DFT results

LAK predicts that AgInSeTe (R3m) (+2.4% biaxial strain in the (0001) plane) has a density of states within about 0.2 eV of the Fermi level of 0.242 states/eV per atom.

DFT-PBEsol gives Na3TaSeTe3 (R3m) a volume of 29.6 Å³ per atom.

DFT-PBEsol predicts that Ba2RhPdSn4 (Amm2) has a formation energy of -0.72 eV per atom.

r2SCAN+D3(BJ) predicts that ZnIn2Se4 (R3m) (+3% biaxial strain in the (0001) plane) has a volume of 27.0 Å³ per atom. As measured, unstrained ZnIn2Se4 (I-4) has a volume of 26.60 Å³/atom (diffraction).

DFT-PBEsol gives Cs2NaVClF5 (#107) (AFM stacking of FM (101) layers) a theoretical band gap of 0.24 eV.

N12 gives ScAlSi2 (P-3m1) a volume of 16.6 Å³ per atom.

PET-MAD-S 1.6 (machine-learned potential) gives YScZnIn (#216) a volume of 22.6 Å³ per atom.

HSE06+D3 predicts that C2As4O4Se3 (#15) has a theoretical band gap of 1.57 eV.

DFT (r2SCAN) gives FeCoB2 (#38) (remark: doubtful) a net magnetic moment of 0.12 μB per atom.

MS0 predicts that V2Hf2O7 (C2/m) (remark: doubtful: it includes the strain energy of another functional's geometry) has a formation energy of -3.08 eV per atom.

DFT-PBEsol gives antiferroelectric PbZrO3 a volume of 14.1 Å³ per atom. As measured, it has a volume of 14.25 Å³/atom (300 K, diffraction).

DFT-PBEsol gives RbCdBiBr6 (#149) (remark: doubtful: two programs disagree under PBEsol) a hole mass (harmonic mean over directions) of 5.856 m_e.

r2SCAN+D3(BJ) predicts that La3TiO4Cl5 (#62) ((100) in-plane biaxial strain of -2%) has a volume of 18.8 Å³ per atom.

AM05 predicts that Sc4Sn3Ge (Pmm2) has a density of states within about 0.2 eV of the Fermi level of 0.585 states/eV per atom.

hybrid DFT (HSE06) predicts that Ga2AlAsSe3 (Cm) has a theoretical smallest direct gap of 1.378 eV.

DFT-PBEsol gives Fe5Sn (P-3m1) (-1.5% biaxial strain in the (0001) plane) a density of states within about 0.2 eV of the Fermi level of 0.782 states/eV per atom, a spin polarisation near the Fermi level of -24.42 %, a largest spin moment on one atom of 2.404 μB and a mean in-plane stress, positive in tension of -5.927 GPa.

r2SCAN+D3(BJ) predicts that SnF4 (#15) (at a pressure of 1 GPa) has a theoretical band gap of 4.15 eV.

hybrid DFT (HSE06) gives Sr4NbSb3O14 (#8) ((001) in-plane biaxial strain of +1%) a theoretical smallest direct gap of 2.176 eV.

hybrid DFT (HSE06) predicts that Po (#166) has a volume of 36.3 Å³ per atom. Measurements on Po (R-3m) find a volume of 36.61 Å³/atom (diffraction).

HSE12s predicts that Cu4Ag2PdIn3Sn2 (#6) has a density of states within about 0.4 eV of the Fermi level of 0.294 states/eV per atom.

hybrid DFT (HSE06) predicts that PuIn3 (#123) ((001) in-plane biaxial strain of +0.8%) (remark: not the ground state) has a density of states within about 0.4 eV of the Fermi level of 0.412 states/eV per atom and a largest spin moment on one atom of 4.972 μB.

hybrid DFT (HSE06) predicts that α-Ta2C (P-3m1) (+3% biaxial strain in the (11-20) plane) has a density of states within about 0.2 eV of the Fermi level of 0.154 states/eV per atom.

CAM-B3LYP predicts that Ho2CN2O2 (#164) has a net magnetic moment of 1.14 μB per atom.

DFT-PBEsol gives Ir7Ga (Fm-3m) a formation energy of -0.07 eV per atom.

DFT-PBEsol predicts that CaTiCl6 (#148) has a lowest optical phonon at the zone centre (negative if imaginary) of 82.06 cm⁻¹, an onset of strong absorption (10 per μm) of 2.230 eV, a reflectance at 589 nm of 24.35 %, a refractive index at 589 nm of 2.942, an extinction coefficient at 589 nm of 0.123 and a refractive index at 193 nm of 1.884.

DFT (r2SCAN) predicts that Co3AlNi4 (P2/m) has a theoretical band gap of 0.00 eV.

DFT (r2SCAN) gives Sc4In2GaN7 (#107) (uniaxial ε_[001] = +2.4%, ε⊥ = 0) a mean distance to the nearest neighbour of 2.222 Å, a shortest distance from Ga to its first shell of neighbours of 2.147 Å and a longest distance from Ga to its first shell of neighbours of 2.268 Å.

DFT (r2SCAN) gives Hf2FeIr3 (Cmmm) a density of 17.28 g/cm³, a mean distance to the nearest neighbour of 2.720 Å, a lattice constant a of 4.137 Å, a lattice constant b of 12.61 Å, a lattice constant c of 3.646 Å and a mean distance from the Hf site to its 12 nearest neighbours of 2.852 Å.

DFT (r2SCAN) gives HfTiGe (#129) a volume of 17.6 Å³ per atom.

hybrid DFT (HSE06) gives Mg2Cd2ZnS5 (P1) (P1 order with 60% unlike pairs) an energy relative to the Cm order of -1.663 meV/atom.

r2SCAN+SOC gives Hf3Si2 (#127) a density of states within about 0.2 eV of the Fermi level of 0.638 states/eV per atom.

PBE0 predicts that SrGaSiH (#156) has a theoretical band gap of 1.61 eV.